DFT results

formula	space group	case	theory	remark	top zone-centre optical mode [cm-1]	observed
CuAl₃	I4/mmm	-	PBE+D3(BJ)	without LO-TO splitting	352	-
ScGaN2	R-3m	-	DFT (PBEsol)	without LO-TO splitting	638	-
Pd₂NiFe₉	P4/mmm	-	EAM (force field)	doubtful: it relaxed to a cell whose proportions differ from the given one's by over 8%; without LO-TO splitting	303	-
HgZn₇Se₆Te₂	Amm2	-	PET-OMAD-S (machine-learned potential)	without LO-TO splitting	224	-
Pd₂Pt₂GeSi₃	Pm	-	PET-OMAD-S (machine-learned potential)	without LO-TO splitting	385	-
Pb₂CGe	P-4m2	-	DFT (PBEsol)	without LO-TO splitting	429	-
LiCNS	P6₃mc	-	DFT (PBE)	without LO-TO splitting	2179	-
Cu₅Cd₃	Pmm2	-	PET-MAD-S 1.6 (machine-learned potential)	without LO-TO splitting	215	-
zinc oxide	-	+0.5% uniaxial strain along [11-20]	DFT (PBEsol)	without LO-TO splitting	531	unstrained ZnO (P63mc): highest zone-centre phonon = 551.7 cm⁻¹ (single crystal, 10 K, inelastic neutron scattering)
AlScIn₄N₆	P3m1	-	PET-MAD-S 1.6 (machine-learned potential)	without LO-TO splitting	760	-
AlGa₃As₃Sb	Pmm2	-	PET-OMAD-S (machine-learned potential)	without LO-TO splitting	353	-
Pb2HfTiO6	P4/mmm	-	MACE-MPA-0 (machine-learned potential)	without LO-TO splitting	718	-
GeSi₃	P-4m2	-4.5% biaxial strain in the (001) plane	PET-OMat-S (machine-learned potential)	without LO-TO splitting	503	Si0.75Ge0.25 (diamond-type random alloy, Fd-3m): highest zone-centre phonon = 502 cm⁻¹ (film, 300 K, Raman scattering)
CsCl-type AgLi	-	-2% uniaxial strain along [110]	DFT (PBEsol)	without LO-TO splitting	348	-
rutile ruthenium dioxide	-	-	RPBE	without LO-TO splitting	667	highest zone-centre phonon = 716 cm⁻¹ (rutile, single crystal, B2g, highest of Raman-active modes only, Raman scattering)
titanium dioxide	Fd-3m	-2.4% biaxial strain in the (001) plane	DFT (PBEsol)	without LO-TO splitting	1005	unstrained TiO2 (rutile, P42/mnm): highest zone-centre phonon = 826 cm⁻¹ (B2g, highest Raman-active mode)
barium hafnium sulfide	P6₃/mmc	-	PET-OMat-S (machine-learned potential)	without LO-TO splitting	355	-
InScN₂	P4/mmm	on the lattice of ScGaN2	DFT (PBEsol)	without LO-TO splitting	631	-
LiCuS	F-43m	at 8 GPa	r²SCAN+D3(BJ)	without LO-TO splitting	453	-
purple plague (AuAl₂)	-	-1% uniaxial strain along [111]	optB88-vdW	without LO-TO splitting	251	-
spinel zinc thiochromite	-	-1.5% uniaxial strain along [001], other dimensions held	PET-OMat-S (machine-learned potential)	without LO-TO splitting	377	-
InGaS2	P-6m2	-	PET-OMAD-S+D3(BJ) (machine-learned potential)	without LO-TO splitting	337	-
ZnCdSSe	P3m1	-	DFT (PBEsol)	without LO-TO splitting	279	-
Ni₃CoSi₈	Pmmm	+1% biaxial strain in the (001) plane	DFT (PBE)	without LO-TO splitting	400	-
NbTa₂CN₂	P3m1	-	SevenNet-l3i5 (machine-learned potential)	without LO-TO splitting	656	-
wurtzite GaSb	P63mc	-1% uniaxial strain along [0001]	DFT (PBE)	without LO-TO splitting	214	GaSb (F-43m): highest zone-centre phonon = 226 cm⁻¹ (by Raman scattering, on a bulk sample)
CuAu-ordered Ga₂AsP	-	-	DFT (PBE)	without LO-TO splitting	331	-
Ni₂ThSi₂	I4/mmm	-	PET-OMat-S (machine-learned potential)	without LO-TO splitting	368	-
HgZnSeTe	R3m	-	MACE-MPA-0+D3(BJ) (machine-learned potential)	without LO-TO splitting	172	-
CsK	Pm-3m	-1% biaxial strain in the (001) plane	DFT (PBEsol)	doubtful: the differences between the cells may be largely numerical noise or rounding; without LO-TO splitting	59	-
PdPtCs₄	R-3m	-	DFT (PBEsol)	without LO-TO splitting	61	-
antifluorite potassium oxide	Fm-3m	-	PET-OMAD-S (machine-learned potential)	without LO-TO splitting	196	-